First-principles data

HfPtAg2 (I4/mmm)
functional: MACE-MPA-0 (machine-learned potential)
remark: without LO-TO splitting
highest optical phonon frequency at Γ: 162 1/cm

Al2MgSe4 (I-42m), +3% biaxial (001) strain at constant perpendicular cell length
functional: r²SCAN+D3(BJ)
remark: without LO-TO splitting
highest optical phonon frequency at Γ: 399 1/cm

Ge2Si3C3 (P3m1), applied [11-20]–[1-100] shear of +1.5%
functional: PET-OMAD-S (machine-learned potential)
remark: without LO-TO splitting
highest optical phonon frequency at Γ: 795 1/cm

Mo3W2Nb (Amm2)
functional: PET-OMAD-S (machine-learned potential)
remark: without LO-TO splitting
highest optical phonon frequency at Γ: 250 1/cm

Al3Ru2 (I4/mmm)
functional: PBEsol
remark: without LO-TO splitting
highest optical phonon frequency at Γ: 408 1/cm

CuSr2LiSb2 (P-6m2)
functional: PET-MAD-S 1.6 (machine-learned potential)
remark: without LO-TO splitting
highest optical phonon frequency at Γ: 398 1/cm

MnP-type tungsten phosphide (Pnma), +4.5% biaxial (001) strain at constant perpendicular cell length
functional: r2SCAN
remark: without LO-TO splitting
highest optical phonon frequency at Γ: 380 1/cm

In4PdNiCa2 (Amm2)
functional: r2SCAN
remark: without LO-TO splitting
highest optical phonon frequency at Γ: 192 1/cm

PbTe (lead telluride) (P6_3/mmc), +2.4% (11-20) biaxial strain
functional: LDA
remark: without LO-TO splitting
highest optical phonon frequency at Γ: 107 1/cm
experimental value: unstrained PbTe (rocksalt, Fm-3m): highest zone-centre phonon = 25.81 cm⁻¹ (single crystal, 100 K, inelastic neutron scattering)

V2ZrBaO8 (P-3m1)
functional: PET-OMat-S (machine-learned potential)
remark: without LO-TO splitting
highest optical phonon frequency at Γ: 944 1/cm

Mg2Sc6O (Fm-3m)
functional: PBEsol
remark: without LO-TO splitting
highest optical phonon frequency at Γ: 382 1/cm

H (hydrogen) (Pa-3)
functional: r²SCAN+D3(BJ)
remark: without LO-TO splitting
highest optical phonon frequency at Γ: 4404 1/cm
experimental value: H2 (P63/mmc): highest zone-centre phonon = 4150 cm⁻¹ (coherent Raman spectroscopy of the Q1(0) vibron)